At the HSE level, tetragonal CrAl (P4/nmm) shows an average volume per atom of 12.7 Å³ per atom.

At the SevenNet-0 (machine-learned potential) level, MgSc3O (Cmcm) (remark: doubtful: it relaxed to a cell whose proportions differ from the given one's by over 8%) shows an average volume per atom of 17.9 Å³ per atom.

At the r²SCAN level, D022 VPt3 (I4/mmm) shows an average volume per atom of 14.8 Å³ per atom. Experiment gives VPt3 (I4/mmm) a volume of 14.58 Å³/atom (diffraction).

According to BEEF-vdW, trigonal In6N5As (P31m) (-0.8% [11-20] uniaxial strain) has an average volume per atom of 18.0 Å³ per atom.

According to r²SCAN, monoclinic Hf2Al2C3 (C2/m) has an average volume per atom of 12.6 Å³ per atom.

At the HSE level, monoclinic LiLu2NbO6 (P2_1/c) shows an average volume per atom of 11.7 Å³ per atom.

At the HSE level, tetragonal NiCu3Al (I4mm) shows an average volume per atom of 12.1 Å³ per atom.

According to GGA-PBEsol, monoclinic SnGeSi6 (C2) (C2-ordered) has an average volume per atom of 21.9 Å³ per atom.